Simulation summary

inverse Heusler Fe₂CoSi [F4̄3m, cubic] was studied in revPBE+D3, where its average volume per atom equals 10.6 Å3/atom.

Measurements on KBiSe2 (R-3m) find a volume of 30.22 Å³/atom (298 K, diffraction). Within SCAN, α-NaFeO2-type KBiSe₂ is found to have an average volume per atom of 30.2 Å3/atom.